Calculated properties

Ga2Al3BSb4As2 (Cm) by GGA-PBEsol → formation energy -0.03 eV per atom
Sr2CuGaO3S (P4/nmm), (100) surface, 9.6 Å film by HSE12 → theoretical minimum direct energy gap 1.480 eV [measured: bulk Sr2CuGaO3S (P4/nmm): band gap = 2.43 eV (powder, diffuse reflectance)]
tetragonal AgZnPO$_{4}$ (silver zinc phosphate) (I$\bar{4}$), antimony at the phosphorus position, sublattice concentration 1/5 by r²SCAN → a-axis lattice constant 5.172 Å, c-axis lattice parameter 7.657 Å, avg. dopant–NN distance (4 neighbors) 1.878 Å, change in cell volume per atom 3.174 %
MgLaCu2Si2 (C2/m), Au substituting for Cu, 1 in 8 by r²SCAN → density of states N(E) averaged over approximately E$_{F}$ ± 0.4 eV 0.340 states/eV per atom
orthorhombic Mn$_{3}$Si (trimanganese silicide) (Pmmn) by GGA-PBEsol (remark: doubtful) → formation energy -0.32 eV per atom [measured: Mn3Si (Fm-3m): formation enthalpy = -25.6 kcal/mol, or -0.278 eV/atom (298 K)]
monoclinic yttrium scandium tantalum oxide (YScTa$_{2}$O$_{8}$) (C2), phosphorus at the oxygen position (site 4 of 4), sublattice concentration 1/16 by MACE-MPA-0+D3(BJ) (machine-learned potential) → substitutional energy 7.18 eV
Fe (iron), thin (0001)-oriented layer, film thickness ~8 Å by MS0 → magnetic moment per atom 1.55 μB per atom
hexagonal barium nickel germanide (BaNi$_{2}$Ge) (P6$_{3}$/mmc), (10$\bar{1}$0)-oriented surface, 3.6 Å slab by DFT-LDA (remark: doubtful) → density of states N(E) averaged over approximately E$_{F}$ ± 0.2 eV 1.254 states/eV per atom
Sc4In2O (I4/mmm), neutral In-on-Sc antisite (10-fold site), 35-atom cell by r²SCAN → density of states N(E) averaged over approximately E$_{F}$ ± 0.4 eV 0.457 states/eV per atom
rhombohedral francium yttrium sulfide (FrYS$_{2}$) (R$\bar{3}$m) by PET-MAD-S 1.6+D3(BJ) (machine-learned potential) → shear modulus (VRH average) 25.01 GPa, Young's modulus E in the Hill approximation 62.63 GPa, polycrystalline Poisson's ratio ν (Hill average) 0.252, longitudinal wave velocity of the polycrystalline aggregate 3.788 km/s, speed of sound (shear waves, polycrystal) 2.181 km/s, θ$_{D}$^el 232.8 K
orthorhombic zirconium gallium oxide (Zr$_{3}$GaO) (Cmcm), (100)-oriented surface, 6.9 Å slab by r²SCAN → density of states N(E) averaged over approximately E$_{F}$ ± 0.2 eV 0.717 states/eV per atom
alpha-TeO2 (P41212), Cu substituting for Te, 1 in 16 by r²SCAN → net spin magnetic moment per cell 0.980 Bohr magnetons, largest local spin magnetic moment μ$_{spin}$ 0.155 Bohr magnetons
trigonal sodium lithium niobium selenide (NaLiNb$_{2}$Se$_{4}$) (P$\bar{3}$m1) by SOGGA (remark: doubtful: it includes the strain energy of another functional's geometry) → formation energy -1.07 eV per atom
orthorhombic Li$_{3}$BrI$_{2}$ (Imm2) by MGGAC (remark: doubtful) → directionally averaged hole effective mass (harmonic mean) 1.290 m_0
monoclinic intermetallic Co$_{2}$Ni$_{8}$Zn (C2/m) by r²SCAN (remark: without LO-TO splitting) → maximum zone-center phonon frequency (no LO-TO splitting) 279 cm⁻¹
NaCrF6 (Fm-3m), (001) surface, 8.1 Å film by DFT-LDA (remark: doubtful) → work function Φ 7.66 eV
Mn2FeB2 (P4/mbm), (101) surface, 6.4 Å film by GGA-PBEsol → specific surface energy 3.51 J m-2
tetragonal UPS (P4/nmm), (100)-oriented surface, 9.3 Å slab by HISS (remark: doubtful: this k-mesh is coarse for a metal) → work function Φ 3.51 eV
monoclinic strontium bismuth oxide (Sr$_{2}$Bi$_{2}$O$_{5}$) (P2$_{1}$/m) by PBE0 → theoretical maximum gap around the Fermi energy 3.957 eV, theoretical E$_{LUMO}$ − E$_{HOMO}$ 3.957 eV
cubic intermetallic CuAuSn (F$\bar{4}$3m), (110)-oriented surface, 8.6 Å slab by HSEsol (remark: doubtful) → density of states N(E) averaged over approximately E$_{F}$ ± 0.2 eV 0.278 states/eV per atom
wolframite-type gallium tantalate by HSE → formation energy -2.53 eV per atom
φ-In$_{2}$Ag (I4/mcm) by optB88-vdW (remark: doubtful) → density of states N(E) averaged over approximately E$_{F}$ ± 0.4 eV 0.370 states/eV per atom
cubic copper cobalt chromium sulfide (CuCoCr$_{4}$S$_{8}$) (F$\bar{4}$3m), neutral chromium vacancy, 28-site supercell, all Δμ = 0 relative to the elemental phases by PET-OMat-S (machine-learned potential) → formation energy 3.25 eV
CrAl3 (I4/mmm) by r²SCAN → a-axis lattice constant 3.819 Å, c-axis lattice parameter 8.056 Å
rhombohedral cobalt palladium oxide (CoPdO$_{3}$) (R$\bar{3}$), neutral cobalt-on-palladium antisite defect, 40-atom supercell by DFT-LDA → density of states N(E) averaged over approximately E$_{F}$ ± 0.4 eV 0.715 states/eV per atom, spin polarization near E$_{F}$ -7.11 %, net spin magnetic moment per cell 2.531 Bohr magnetons, largest local spin magnetic moment μ$_{spin}$ 2.160 Bohr magnetons
tetragonal CuNpPO (P4/nmm), (100)-oriented surface, 5.6 Å slab by GGA-PBEsol → average nearest-neighbor distance ⟨d$_{NN}$⟩ 2.214 Å, slab thickness between the outermost nuclei 4.079 Å, minimum interatomic distance 2.133 Å
In2STe2 (Imm2), (100) surface, 4.4 Å film by PET-OMAD-S (machine-learned potential) → specific surface energy 0.29 J m-2
cubic intermetallic Pd$_{3}$In (Pm$\bar{3}$m), gold at the indium position, sublattice concentration 1/8 by BEEF-vdW (remark: doubtful: it includes the strain energy of another functional's geometry) → substitutional energy 1.47 eV
trigonal SnGe$_{5}$Si$_{2}$ (P3m1) by rMS-RPBEl → density of states N(E) averaged over approximately E$_{F}$ ± 0.4 eV 0.109 states/eV per atom
hexagonal intermetallic V$_{5}$Cr (P6$_{3}$/mmc), (10$\bar{1}$0)-oriented surface, 8.5 Å slab by r²SCAN → work function Φ 4.30 eV
orthorhombic intermetallic Co$_{7}$Pd$_{4}$Ni$_{5}$ (Pmm2), iron at the nickel position (next to 2 Co, 8 Ni and 2 Pd), Fe doping level: 10% by r²SCAN → density of states N(E) averaged over approximately E$_{F}$ ± 0.4 eV 0.917 states/eV per atom, spin polarization near E$_{F}$ -71.32 %, net spin magnetic moment per cell 39.73 Bohr magnetons, largest local spin magnetic moment μ$_{spin}$ 3.182 Bohr magnetons
orthorhombic intermetallic SrMgSn (Pnma), (100)-oriented surface, 4.0 Å slab by r²SCAN → work function Φ 3.18 eV